First-principles data

Task: estimate the DFT-r2SCAN result for Ta₄CN₃ in Pm.
Answer: formation energy -0.9 eV atom⁻¹

Q: What does Stillinger-Weber (force field) give for ordered CdS₀.₆Te₀.₄ in R3m?
A: The softest optical mode frequency at q = 0 (negative if unstable) is 38.70 cm-1.

Q: What does optB88-vdW give for Hf₂ZrS₃Se₃ in P3m1?
A: The formation energy is -1.6 eV atom⁻¹.

Task: estimate the DFT-PBEsol result for VNbTaSi₆ in P2.
Answer: θ_D^el 650.7 K

Q: What does DFT (LDA) give for inverse perovskite SnCa₃O (remark: without LO-TO splitting)?
A: The highest phonon wavenumber at q = 0 (without LO–TO splitting) is 319 cm-1.

Q: What does DFT-r2SCAN give for ZrCaCl₆ in Fm-3m (remark: without LO-TO splitting)?
A: The highest phonon wavenumber at q = 0 (without LO–TO splitting) is 354 cm-1.

Q: What does optB86b-vdW give for Mg2Sc2Cu in I4/mmm?
A: The electronic DOS in a window of about ±0.4 eV centered on the Fermi energy is 0.952 states/eV per atom.

Q: What does DFT-PBEsol give for Al₃Co₄Ti in I4/mmm?
A: The softest optical mode frequency at q = 0 (negative if unstable) is 204.3 cm-1.

Task: estimate the DFT-HSE06 result for A15 GaV₃.
Answer: calculated VBM–CBM gap 0.0 eV
In the lab, it shows a band gap of 0 eV (β, Cr3Si type, a metal, no gap).

Q: What does DFT-r2SCAN give for Ag5Sn in P-62m (-1% biaxial strain in the (0001) plane)?
A: The V/N is 18 Å^3/atom.

Q: What does Tersoff (force field) give for ordered Si₀.₅Ge₀.₅ in P6₃mc (biaxially strained by +0.5% in the (10-10) plane)?
A: The total energy per atom referenced to zero strain is 0.617 meV per atom and the direction-averaged in-plane stress σ_ip (positive for tension) is 0.922 GPa.

Q: What does PET-OMat-S (machine-learned potential) give for CuPd₃Mn₄ in P4/mmm (remark: not the ground state)?
A: The bulk modulus B is 121 GPa.

Q: What does DFT-r2SCAN give for TiPd3 in I4/mmm (remark: without LO-TO splitting)?
A: The highest phonon wavenumber at q = 0 (without LO–TO splitting) is 204 cm-1.

Task: estimate the PET-OMat-S (machine-learned potential) result for FeWV₂Ta₂ in P4mm.
Answer: elastic constant C44 57.07 GPa, ν_H 0.360, longitudinal wave velocity of the polycrystalline aggregate 4.735 km s⁻¹, transverse wave speed c_T in a polycrystalline solid 2.214 km s⁻¹ and θ_D^el 300.7 K

Q: What does DFT-r2SCAN give for SnAuBa in Imm2?
A: The ρ is 8.536 g cm⁻³, the ⟨d_NN⟩ is 3.067 Å, the a-axis length is 4.989 Å, the length of lattice vector b is 8.258 Å, the unit-cell parameter c is 8.555 Å and the average distance from the Au site to its 3 nearest neighbors is 2.905 Å.

Q: What does r2SCAN+SOC give for ZnRu₃SiGe in I4/mmm?
A: The V/N is 13 Å^3/atom.

Q: What does DFT-HSE06 give for BaSnF6 in R-3m?
A: The calculated VBM–CBM gap is 7.5 eV.

Task: estimate the DFT-PBEsol result for Ba2CuAuO4 in P4/mmm (-2% biaxial strain in the (100) plane).
Answer: magnetization M 0.0 Bohr magnetons per atom

Task: estimate the DFT-PBEsol result for Hg2SiSe2S2 in P1.
Answer: calculated VBM–CBM gap 1.0 eV

Task: estimate the PET-OMat-S (machine-learned potential) result for AlGa₂Sb₃ in I-4m2 (+1.2% [100] uniaxial strain).
Answer: V/N 30 Å^3/atom

Task: estimate the PBEsol+DMFT result for Ta4Mo in R-3m (+0.75% uniaxial strain along [11-20]).
Answer: maximum long-time d-shell magnetic moment in the paramagnetic phase 0.061 μ_B, highest instantaneous on-site magnetic moment of the d electrons 1.718 μ_B and quasiparticle mass enhancement 1/Z 1.015

Task: estimate the DFT (LDA) result for LaLiOSe in P4/nmm.
Answer: formation energy -2.6 eV atom⁻¹

Task: estimate the GW (G₀W₀@HSE06) result for SnZnCuAgSe₄ in I-4.
Answer: calculated VBM–CBM gap 0.8 eV
Experimentally, SnZnCuAgSe4 (alloy, I-4) has a band gap of 1.12 eV (film).

Task: estimate the RPA@r2SCAN result for ordered Mg₀.₅Cd₀.₅O in R-3m.
Answer: formation energy -2.1 eV atom⁻¹

Task: estimate the MACE-MPA-0 (machine-learned potential) result for NaAg4Br5 in I4/mmm (+0.8% biaxial strain in the (001) plane) (remark: without LO-TO splitting).
Answer: highest phonon wavenumber at q = 0 (without LO–TO splitting) 143 cm-1

Task: estimate the CHGNet 0.3.0 (machine-learned potential) result for Li3Te in Pm-3m.
Answer: V/N 19 Å^3/atom

Q: What does Stillinger-Weber (force field) give for Cd3ZnTe3S in Pmm2 (-1% uniaxial strain along [001])?
A: The softest optical mode frequency at q = 0 (negative if unstable) is 57.47 cm-1.

Task: estimate the rMGGAC result for SrHOBr in P63mc.
Answer: harmonic average of the effective mass of holes over crystal directions 1.495 m_0

Task: estimate the DFT-r2SCAN result for SnZnCu₂Se₄ in I-42m (biaxially strained by +2% in the (110) plane).
Answer: strain along the (110) plane normal -1.495 %

Task: estimate the HSE12 result for ScInN2 in Pmmn.
Answer: calculated VBM–CBM gap 3.3 eV

Q: What does G0W0+BSE give for Al₂Mg₂CaN₄ in Cm?
A: The real part of the complex refractive index at 589 nm with excitonic effects is 2.263.

Q: What does DFT-PBEsol give for ordered Mg₀.₂Zn₀.₈S in R3m?
A: The birefringence n_∥ − n_⊥ relative to the optic axis is -0.028.